Computed values

[r²SCAN] Al4PAsSb2 (Amm2): calculated direct band gap = 1.016 eV
[HISS+SOC] Ga4Te3Se (P3m1), +0.75% shear strain between [0001] and [11-20]: calculated direct band gap = 1.243 eV
[PBEsol] calcite-type ZnCO3, 4.5 GPa: calculated direct band gap = 4.651 eV
[DD-RSH-CAM] CsRbMg3SiAs4 (P2): calculated direct band gap = 2.229 eV
[HSE06] Sr5MgO6 (C2/m, monoclinic): calculated direct band gap = 5.036 eV
[PBEsol] GeSi2N4 (Fd-3m), at 7.5 GPa: calculated direct band gap = 3.376 eV
[HSEsol] CaPbSe2 (P4/mmm, tetragonal): calculated direct band gap = 1.010 eV
[MGGAC] K4SiGeP4 (I222, orthorhombic): calculated direct band gap = 2.176 eV
[HLE17] β-cristobalite SiO2 (I-42d, tetragonal): calculated direct band gap = 7.142 eV; vs observed: SiO2 (P42/mnm): optical gap 8.75 eV (single crystal, 290 K, optical absorption threshold)
[evGW0@r2SCAN] chalcopyrite ZnSnAs2 (I-42d), -2.4% uniaxial strain along [001], other dimensions held: calculated direct band gap = 0.721 eV; vs observed: unstrained ZnSnAs2 (I-42d): band gap 0.67 eV
[WC] LiSc2TaO6 (R3, rhombohedral), biaxially strained by +2.25% in the (0001) plane, cell otherwise fixed: calculated direct band gap = 4.141 eV
[PBEsol] Ca2ThS4 (Cmmm, orthorhombic), uniaxially strained by -3% along [001]: calculated direct band gap = 2.414 eV